LAK run on WTi3Si4 [Pmm2, No. 25] finished: density of electronic states g(E) within roughly 0.2 eV on either side of the Fermi level = 0.430 states/eV per atom
PBE run on ordered Ge0.5Sn0.5O2 [P-421m, No. 113] (remark: doubtful: the gap is so narrow that the bands may be inverted) finished: direction-averaged hole mass mh (harmonic mean) = 1.593 m_e
LDA run on WMoIrAg [Pmm2, No. 25], +1.6% uniaxial deformation along [100], cell otherwise fixed (remark: doubtful) finished: E_strained − E_unstrained = 5.634 meV atom⁻¹
BLYP run on ordered Sc0.75Al0.25N [P4/mmm, No. 123] (remark: without LO-TO splitting) finished: top zone-centre optical mode = 733 cm⁻¹
MACE-MPA-0 (machine-learned potential) run on La2MnSiO6 [P4/mmm, No. 123] finished: modulus of rigidity (Hill average) = 61.75 GPa, Young's modulus (Voigt–Reuss–Hill average) = 164.0 GPa, elastic modulus C11 = 256.1 GPa, elastic modulus C12 = 98.01 GPa, elastic modulus C13 = 110.6 GPa, elastic modulus C33 = 279.8 GPa
AM05 run on HfNbCr2Mo4 [P4/mmm, No. 123] (remark: doubtful: the average over energy may be far from the value at the Fermi level itself, and can even change the other way) finished: density of electronic states g(E) within roughly 0.2 eV on either side of the Fermi level = 0.693 states/eV per atom
PBE run on YLuV2O8 [I-4m2, No. 119] finished: computed direct band gap = 2.918 eV
LDA run on hexagonal La2O3 [P-3m1, No. 164], shear strain of +4.5% between the [1-100] and [11-20] directions finished: computed Eg = 3.67 eV [experiment: unstrained La2O3 (P-3m1): band gap = 5.5 eV (optical edge)]